Simulation summary

| Formula | Space group | Case | Functional | Mean atomic volume [A^3/atom] | measured |
|---|---|---|---|---|---|
| copper | - | at 3 GPa | GFN1-xTB (tight binding) | 13.5 | Cu (Fm-3m) at ambient pressure: volume 11.83 Å³/atom (diffraction) |
| AgCu2Al | R3m, #160 | - | PET-OMAD-S (machine-learned potential) | 13.4 | - |
| TiWNb3Ru5 | Pm, #6 | - | SevenNet-l3i5 (machine-learned potential) | 15.8 | - |
| Li2Ag4CoO4 | P4_2/nmc, #137 | - | PBE+U | 12.7 | - |
| LiCo3O6 | C2/m | - | vdW-DF-C09 | 9.6 | - |
| FePdAgIn | F-43m, #216 | at 4 GPa | CHGNet 0.3.0 (machine-learned potential) | 16.3 | - |
| Ta2CrN3 | P-62m, #189 | at 3 GPa | LAK | 11.0 | - |
| BaCaZr2O6 | P4/mmm, #123 | at 4 GPa | PET-OMat-S (machine-learned potential) | 14.3 | - |
| Fe4Ni | Fmmm, #69 | +1% biaxial strain in the (001) plane | EAM (force field) | 11.8 | - |
| Al2RuFeO6 | C2/m, #12 | - | GGA-PBEsol | 11.3 | - |
| W2Mn3Si | P63/mmc | no spin | GGA-PBEsol | 12.2 | - |
| Na3Au3Sb2 | R-3m, #166 | - | GGA-PBE | 25.7 | - |